First-principles data

[MACE-MPA-0 (machine-learned potential)] ordered KGa0.5Al0.5O2 (P2/m): lowest optical-branch frequency at the BZ center (negative for an imaginary mode) = 123.3 1/cm
[GGA-PBEsol] MgYPt2 (P4/mmm): lowest optical-branch frequency at the BZ center (negative for an imaginary mode) = 95.90 1/cm
[r²SCAN] α-PbO2-type GeO2 (Pbcn), -1.5% biaxial strain in the (001) plane: lowest optical-branch frequency at the BZ center (negative for an imaginary mode) = 205.9 1/cm, average high-frequency dielectric constant = 4.045, static refractive index n(0) averaged over directions = 2.011; vs lab value: unstrained GeO2 (P42/mnm): electronic permittivity = 4.1 (in the basal plane); unstrained GeO2 (amorphous): refractive index = 1.607 (at 589 nm)
[r²SCAN] Y2CuAu (Fm-3m), on the lattice of Y2CuGa: lowest optical-branch frequency at the BZ center (negative for an imaginary mode) = 56.38 1/cm
[HSEsol] NiPtBr6 (R-3) (remark: not the ground state): lowest optical-branch frequency at the BZ center (negative for an imaginary mode) = 64.27 1/cm
[PBE0] delafossite CuInO2 (R-3m), +2.4% shear strain between [0001] and [1-100]: lowest optical-branch frequency at the BZ center (negative for an imaginary mode) = 125.4 1/cm
[SevenNet-l3i5 (machine-learned potential)] ordered In0.75Al0.25Sb0.5As0.5 (C2): lowest optical-branch frequency at the BZ center (negative for an imaginary mode) = 47.22 1/cm
[Stillinger-Weber (force field)] Cd6S2Te3Se (Cm): lowest optical-branch frequency at the BZ center (negative for an imaginary mode) = 50.52 1/cm
[GGA-PBEsol] Pb3SSe2 (P-3m1): lowest optical-branch frequency at the BZ center (negative for an imaginary mode) = 46.46 1/cm, direction-averaged lattice contribution to the thermal conductivity at 300 K = 1.470 W/m·K, κL perpendicular to c at 300 K = 1.419 W/m·K, κL along the c axis at 300 K = 1.573 W/m·K, isotopically pure lattice thermal conductivity κ_pure at 300 K, averaged over x, y and z = 1.474 W/m·K
[optB88-vdW] NbCo2Cu (Fm-3m): lowest optical-branch frequency at the BZ center (negative for an imaginary mode) = 200.7 1/cm
[GGA-PBEsol] ordered Zr0.5Ti0.5V2 (F-43m): lowest optical-branch frequency at the BZ center (negative for an imaginary mode) = 70.79 1/cm
[HSE06] ScZrGe4 (F-43m): lowest optical-branch frequency at the BZ center (negative for an imaginary mode) = -66.05 1/cm